Calculated properties

LiSbHf$_2$O$_6$ in I$\bar{4}$2m, No. 121; GGA-PBEsol; unit cell dimension a 5.561 Å; length of lattice vector c 8.154 Å; ρ 7.662 g/cm³; average nearest-neighbor distance ⟨d$_{NN}$⟩ 2.131 Å; smallest first-neighbour distance of lithium 2.575 Å; longest Li–neighbour distance in the first coordination sphere 2.780 Å
phosphorus(III) iodide (PI$_3$) in P6$_3$, No. 173; r2SCAN+D3(BJ); unit cell dimension a 7.103 Å; length of lattice vector c 7.387 Å; ρ 4.236 g/cm³; average nearest-neighbor distance ⟨d$_{NN}$⟩ 2.474 Å [expt.: a = 7.133, c = 7.414 Å, density 4.18 g/cm³ (hexagonal, X-ray density)]
Sc$_2$Sn$_2$O$_7$ in Fd$\bar{3}$m, No. 227, at a pressure of 12 GPa; GGA-PBEsol; unit cell dimension a 9.893 Å; ρ 6.028 g/cm³; average nearest-neighbor distance ⟨d$_{NN}$⟩ 2.043 Å; smallest first-neighbour distance of oxygen 2.005 Å; longest O–neighbour distance in the first coordination sphere 2.142 Å; dilatation ΔV/V -5.553 %
CsLaCl$_4$ in R$\bar{3}$m, No. 166, at a pressure of 6 GPa; GGA-PBEsol; unit cell dimension a 4.812 Å; length of lattice vector c 24.79 Å; ρ 4.144 g/cm³; average nearest-neighbor distance ⟨d$_{NN}$⟩ 2.819 Å; smallest first-neighbour distance of cesium 3.139 Å; longest Cs–neighbour distance in the first coordination sphere 3.376 Å
Ni$_2$Ti$_4$O$_9$F$_2$ in C2/m, No. 12; PBE+U; unit cell dimension a 15.43 Å; b lattice parameter 3.704 Å; length of lattice vector c 10.95 Å; lattice angle β of the conventional cell 132.3 °
TaMoN$_2$ in P3m1, No. 156; GGA-PBE; unit cell dimension a 3.106 Å; length of lattice vector c 12.10 Å; ρ 10.02 g/cm³; average nearest-neighbor distance ⟨d$_{NN}$⟩ 1.971 Å
Ga$_4$Al$_4$P$_7$As in P3m1, No. 156, uniaxially strained by +1% along [0001]; GGA-PBEsol; unit cell dimension a 3.859 Å; length of lattice vector c 25.70 Å; ρ 3.400 g/cm³; average nearest-neighbor distance ⟨d$_{NN}$⟩ 2.371 Å; smallest first-neighbour distance of phosphorus 2.367 Å; longest P–neighbour distance in the first coordination sphere 2.391 Å
fcc gold; GGA-PBE; unit cell dimension a 4.156 Å; ρ 18.23 g/cm³; average nearest-neighbor distance ⟨d$_{NN}$⟩ 2.939 Å [expt.: a = 4.08 Å (fcc), density 19.3 g/cm³ (native gold)]
Sb$_3$O$_7$F in Cmmm, No. 65, biaxial ε$_∥$ = -1%, (010) plane; GGA-PBE; unit cell dimension a 6.442 Å; b lattice parameter 11.02 Å; length of lattice vector c 3.794 Å; ρ 6.119 g/cm³; average nearest-neighbor distance ⟨d$_{NN}$⟩ 1.974 Å; smallest first-neighbour distance of oxygen 1.897 Å
TaNbCN in P3m1, +2.4% uniaxial strain along [0001]; r²SCAN; unit cell dimension a 2.989 Å; length of lattice vector c 5.869 Å; ρ 10.97 g/cm³; average nearest-neighbor distance ⟨d$_{NN}$⟩ 2.255 Å; smallest first-neighbour distance of nitrogen 2.268 Å; longest N–neighbour distance in the first coordination sphere 2.287 Å
Si2N2O in Cmc21, +1.2% biaxial strain in the (001) plane; GGA-PBEsol; unit cell dimension a 9.038 Å; b lattice parameter 5.587 Å; length of lattice vector c 4.849 Å; ρ 2.717 g/cm³; average nearest-neighbor distance ⟨d$_{NN}$⟩ 1.676 Å; smallest first-neighbour distance of silicon 1.641 Å [expt.: Si2N2O (Cmc21): a = 8.871, b = 5.491, c = 4.85 Å (diffraction, on the paper's own axes); unstrained Si2N2O (orthorhombic, Cmc21): density 2.81 g/cm³ (theoretical (full) density)]
LaRbS2 in R-3m; r²SCAN; unit cell dimension a 4.317 Å; length of lattice vector c 22.97 Å; ρ 3.876 g/cm³; average nearest-neighbor distance ⟨d$_{NN}$⟩ 3.040 Å; smallest first-neighbour distance of lanthanum 2.922 Å; longest La–neighbour distance in the first coordination sphere 2.922 Å [expt.: a = 4.292, c = 22.89 Å (Guinier powder diffraction)]
zinc germanium dinitride (ZnGeN$_2$) in Ima2, No. 46; r²SCAN; unit cell dimension a 5.518 Å; b lattice parameter 7.400 Å; length of lattice vector c 5.255 Å; ρ 5.139 g/cm³; average nearest-neighbor distance ⟨d$_{NN}$⟩ 1.854 Å; shortest distance between zinc and a neighbouring atom 1.926 Å
Ba$_2$Sn$_3$ in Immm, No. 71, biaxial ε$_∥$ = -0.8%, (010) plane; GGA-PBEsol; unit cell dimension a 4.994 Å; b lattice parameter 6.582 Å; length of lattice vector c 10.42 Å; ρ 6.117 g/cm³; average nearest-neighbor distance ⟨d$_{NN}$⟩ 3.244 Å; smallest first-neighbour distance of barium 3.558 Å
ZrNiCu in P$\bar{6}$2m, No. 189; GGA-PBE; unit cell dimension a 6.763 Å; length of lattice vector c 3.437 Å; ρ 7.811 g/cm³; average nearest-neighbor distance ⟨d$_{NN}$⟩ 2.549 Å; smallest first-neighbour distance of zirconium 2.688 Å; longest Zr–neighbour distance in the first coordination sphere 2.929 Å
LaTaP$_2$Cl$_2$ in R$\bar{3}$m, No. 166, at a pressure of 4 GPa; GGA-PBE; unit cell dimension a 4.695 Å; length of lattice vector c 20.62 Å; ρ 5.728 g/cm³; average nearest-neighbor distance ⟨d$_{NN}$⟩ 2.576 Å; smallest first-neighbour distance of lanthanum 2.916 Å; longest La–neighbour distance in the first coordination sphere 3.136 Å
Sn$_2$S$_2$SeTe in P3m1, No. 156, uniaxially strained by -0.5% along [0001]; PBE+D3(BJ); unit cell dimension a 3.800 Å; length of lattice vector c 24.07 Å; ρ 5.607 g/cm³; average nearest-neighbor distance ⟨d$_{NN}$⟩ 2.698 Å; smallest first-neighbour distance of tin 2.618 Å; longest Sn–neighbour distance in the first coordination sphere 2.932 Å
Ti$_3$MoSi$_8$ in C222, No. 21; GGA-PBEsol; unit cell dimension a 4.721 Å; b lattice parameter 8.158 Å; length of lattice vector c 8.488 Å; ρ 4.716 g/cm³; average nearest-neighbor distance ⟨d$_{NN}$⟩ 2.508 Å; smallest first-neighbour distance of silicon 2.494 Å
SnGe$_3$Si$_2$N$_8$ in Pm, No. 6, uniaxially strained by +1.6% along [010]; GGA-PBEsol; unit cell dimension a 7.943 Å; b lattice parameter 3.122 Å; length of lattice vector c 8.053 Å; ρ 4.822 g/cm³; average nearest-neighbor distance ⟨d$_{NN}$⟩ 1.803 Å; smallest first-neighbour distance of nitrogen 1.708 Å
Al$_3$BN$_4$ in P$\bar{4}$3m, No. 215; GGA-PBE; unit cell dimension a 4.222 Å; ρ 3.261 g/cm³; average nearest-neighbor distance ⟨d$_{NN}$⟩ 1.747 Å
Ru$_2$Ir$_2$Co in R3m, No. 160, uniaxially strained by +1.5% along [0001]; GGA-PBEsol; unit cell dimension a 2.655 Å; length of lattice vector c 32.61 Å; ρ 16.15 g/cm³; average nearest-neighbor distance ⟨d$_{NN}$⟩ 2.612 Å; smallest first-neighbour distance of cobalt 2.563 Å; longest Co–neighbour distance in the first coordination sphere 2.655 Å
barium silicide (BaSi$_2$) in P6/mmm, No. 191; GGA-PBEsol; unit cell dimension a 4.091 Å; length of lattice vector c 4.995 Å; ρ 4.438 g/cm³; average nearest-neighbor distance ⟨d$_{NN}$⟩ 2.720 Å; smallest first-neighbour distance of silicon 2.362 Å; longest Si–neighbour distance in the first coordination sphere 2.362 Å [expt.: a = 4.39, c = 4.83 Å (diffraction); BaSi2 (orthorhombic BaSi2 type, Pnma): density 3.54 g/cm³]
CrSBr in Pmmn; rev-vdW-DF2; unit cell dimension a 3.521 Å; b lattice parameter 4.708 Å; length of lattice vector c 7.978 Å; ρ 4.117 g/cm³; average nearest-neighbor distance ⟨d$_{NN}$⟩ 2.422 Å [expt.: a = 3.513, b = 4.746, c = 7.917 Å (single crystal, 15 K, synchrotron single-crystal X-ray diffraction, on the paper's own axes), density 4.099 g/cm³ (single crystal, 294 K, X-ray density, single-crystal X-ray diffraction)]
Pd$_2$Ni$_5$ in R$\bar{3}$m, No. 166, NM calculation; GGA-PBEsol; unit cell dimension a 2.579 Å; length of lattice vector c 42.75 Å; ρ 10.25 g/cm³; average nearest-neighbor distance ⟨d$_{NN}$⟩ 2.461 Å